Calculated properties

WMoS2Se2 (P3m1)
functional: HSE06@PBE
computed E_gap: 0.83 eV
measured: WMoS2Se2 (alloy, P63/mmc): optical gap = 1.74 eV (nanostructure, UV-Vis absorbance)

ordered Ga0.5Al0.5N (P3m1), P3m1 order with 17% unlike pairs
functional: DFT-PBE
computed E_gap: 2.63 eV

K2AuF4 (C2/m), started as C2/m
functional: DFT-PBEsol
computed E_gap: 0.00 eV

4H-zinc sulphide
functional: PBE0@PBE
computed E_gap: 4.17 eV
measured: band gap = 3.85 eV (4H)